CaScB4 (P6/mmm), (11-20) slab, slab thickness = 4.8 Å by DFT (LDA) => work function φ 3.45 eV
CuGeO3 (C2/m) by rVV10 (remark: not the ground state) => ΔH_f -1.25 eV/atom
K2PbSSe (P-1), Sb-on-Se substitution, site fraction 1/6 by DFT (r2SCAN) => calculated largest energy gap near the Fermi level 0.885 eV, calculated energy of the lowest unoccupied state relative to the highest occupied state 0.250 eV
In2Sb2S3Te3 (Pm), sheet, 1 layer by r2SCAN+D3(BJ) => electronic density of states near the Fermi level (within about 0.2 eV) 0.237 states/eV per atom
MgZnO2 (Pmma), (100) surface, 14.8 Å film by hybrid DFT (HSE06) => electron affinity (EA) 2.05 eV
WRhPt (Imm2), (110) surface, 8.9 Å film by TM (remark: doubtful: it includes the strain energy of another functional's geometry) => surface energy σ 2.87 J/m²
Ti4IrAu (P4/mmm), (110) slab, slab thickness = 4.3 Å by DFT (PBEsol) => electronic density of states near the Fermi level (within about 0.2 eV) 1.855 states/eV per atom
Hf2GaN (R3m) by DFT (r2SCAN) => lattice parameter along the a axis 3.192 Å, c lattice constant 20.98 Å
Ba2MgZn3Ga4 (C222), Au-on-Zn substitution (5-fold site), site fraction 1/9 by DFT (r2SCAN) => lattice parameter along the a axis 6.387 Å, lattice parameter b 6.407 Å, c lattice constant 11.20 Å, average distance from the impurity site to the 5 nearest atoms 2.695 Å, ΔV/V (per-atom volumes) 0.060 %
Y2PdGa (Fm-3m), (110) surface, 7.4 Å film by DFT (r2SCAN) => work function φ 3.57 eV
BaZnAl3, slab model of the (100) surface, approx. thickness 13 Å, Cd instead of the outermost Zn by DFT (r2SCAN) => work function φ 3.59 eV
La2Zr2O7 pyrochlore, Si-on-O substitution (next to 4 La), site fraction 1/28 by DFT (r2SCAN) => ΔV/V (per-atom volumes) 4.370 %
IrCo2NiGa4 (R-3m), (10-10) slab, slab thickness = 3.6 Å by DFT (PBEsol) => surface energy σ 1.82 J/m²
PtPdSi (Pnma), Au substituting for Pd, 1 in 8 by r2SCAN+rVV10 (remark: doubtful: it includes the strain energy of another functional's geometry) => substitution energy E_sub 1.28 eV
Y2PtSi3 (P6/mmm) by hybrid DFT (HSE06) => electronic density of states near the Fermi level (within about 0.4 eV) 0.273 states/eV per atom
LaRhPdP2 (P4/nmm) by rVV10 => electronic density of states near the Fermi level (within about 0.2 eV) 0.400 states/eV per atom
Ca9In4N (P-1), neutral missing In atom, calculated in a cell of 28 atoms by DFT (r2SCAN) => electronic density of states near the Fermi level (within about 0.4 eV) 0.643 states/eV per atom
Tl2ReCl6 (Fm-3m) by hybrid DFT (HSE06) (remark: not the ground state) => lattice parameter along the a axis 10.07 Å, density 5.251 g/cm3, ⟨d_NN⟩ 2.625 Å, minimum atomic pair distance r_min 2.356 Å
In3AlN3As (Pm), neutral missing In atom (site 3 of 3), 32-atom cell, chemical potentials of the pure elements by DFT (PBEsol) => defect formation enthalpy ΔH_f 1.56 eV
Ba2Au (Fd-3m), (110) slab, slab thickness = 11.6 Å by DFT (r2SCAN) => electronic density of states near the Fermi level (within about 0.2 eV) 0.768 states/eV per atom
CaSnO3 (Pnma), (100) slab, slab thickness = 8.5 Å by HISS+SOC => ionization potential (IP) 7.94 eV; vs lab value: CaSnO3 (Pnma): ionisation energy 8.305 eV (film, 12 nm, in situ UPS)
HfTiMn4 (F-43m), Mo-on-Ti substitution, site fraction 1/4 by DFT (r2SCAN) (remark: doubtful) => electronic density of states near the Fermi level (within about 0.4 eV) 0.864 states/eV per atom, electron spin polarization in an energy window around E_F 40.77 %, net spin magnetic moment per cell 20.17 μ_B, largest atomic spin magnetic moment 1.854 μ_B
BaP2O4H4 (Ccce), N substituting for O, 1 in 16 by HSE06+D3(BJ) => substitution energy E_sub 5.38 eV
BaMgF4 (Cmc2_1), Cl-on-F substitution (site 3 of 4), 6.25% Cl doping by N12-SX => calculated largest energy gap near the Fermi level 7.926 eV, calculated energy of the lowest unoccupied state relative to the highest occupied state 7.926 eV; vs lab value: undoped BaMgF4 (Cmc21): optical gap 9.5 eV (absorption onset from transmission and excitation spectra)